DFT results

When CaAgO2 (space group P4/mmm, No. 123) is calculated with GGA-PBEsol, the heat of formation is -1.53 eV atom⁻¹.

We ran GGA-PBEsol on Ba5SSe4 (space group Immm) and found that its bulk elastic modulus is 41 GPa.

When ordered BeCd0.5Zn1.5Te3 (space group P3m1, No. 156) is calculated with GGA-PBEsol, the mean atomic volume is 26.9 Å³ per atom.

When K2MgHfTe4 (space group I-42m, No. 121) is calculated with HSE, the heat of formation is -1.06 eV atom⁻¹.

Experimentally, Co2C (Pnnm) has a = 4.371, b = 4.447, c = 2.897 Å (diffraction, on the paper's own axes). Experimentally, unstrained Co2C (Pnnm) has a density of 7.651 g/cm³ (X-ray). When dicobalt carbide (space group Pnnm, No. 58) ((001) in-plane biaxial strain of -2.25%) is calculated with r²SCAN, the a is 4.223 angstrom, the cell length b is 4.225 angstrom, the lattice parameter c is 2.911 angstrom, the density ρ is 8.305 g cm⁻³, the nearest-neighbor distance averaged over all atoms is 1.845 angstrom and the smallest first-neighbour distance of carbon is 1.845 angstrom.

We ran BEEF-vdW on L21 HfCo2Ga (uniaxial [111] strain of -3%) and found that its DOS within ~0.2 eV of E_F is 0.375 states/eV per atom, its Fermi-surface average of v_F is 3.765 10⁵ m/s, its spin polarization around the Fermi energy is 83.73 %, its max. atomic spin moment m_s is 0.609 μ_B, its strain energy per atom is 10.53 meV/atom and its σ_uniaxial (tensile > 0) is -8.323 GPa.

We ran GGA-PBEsol on Na2CuAs (space group Cmcm, No. 63) (uniaxial [001] strain of +1%) and found that its mean atomic volume is 20.6 Å³ per atom.

When NaMgAsO4 (space group I-4, No. 82) (under an applied pressure of 20 GPa) is calculated with GGA-PBEsol, the mean atomic volume is 11.1 Å³ per atom.

When ordered Cd0.75Hg0.25S (space group Amm2, No. 38) is calculated with GGA-PBEsol, the mean atomic volume is 24.9 Å³ per atom.

We ran GGA-PBEsol on AgCd2GaS4 (space group I-42m, No. 121) and found that its bulk elastic modulus is 66 GPa.

When TiZn2Si (space group P4/mmm, No. 123) ((001) in-plane biaxial strain of +1%) is calculated with LDA, the DOS within ~0.2 eV of E_F is 0.287 states/eV per atom, the Fermi-surface average of v_F is 6.432 10⁵ m/s, the strain energy per atom is 2.429 meV/atom and the ⟨σ_∥⟩ (tension positive) is 2.833 GPa.

We ran PET-OMAD-S (machine-learned potential) on CdZn2S3 (space group I-4m2, No. 119) and found that its Voigt–Reuss–Hill shear modulus is 26.94 GPa, its Young's modulus (Voigt–Reuss–Hill average) is 71.60 GPa, its stiffness matrix element C11 is 112.9 GPa, its stiffness matrix element C12 is 35.34 GPa, its stiffness matrix element C13 is 59.27 GPa and its stiffness matrix element C33 is 94.55 GPa.

We ran HISS on LaHS2 (space group P2_1/m, No. 11) (remark: without LO-TO splitting) and found that its ω_max(Γ) is 2783 cm-1.

We ran HSE12 on ScZrGa (space group I4mm, No. 107) and found that its calculated E_g is 0.00 eV.

We ran HISS on Nb2CrCN2 (space group Pm) and found that its calculated E_g is 0.00 eV.

When NbWMo4 (space group Cmm2, No. 35) is calculated with OFR2, the DOS within ~0.2 eV of E_F is 0.501 states/eV per atom.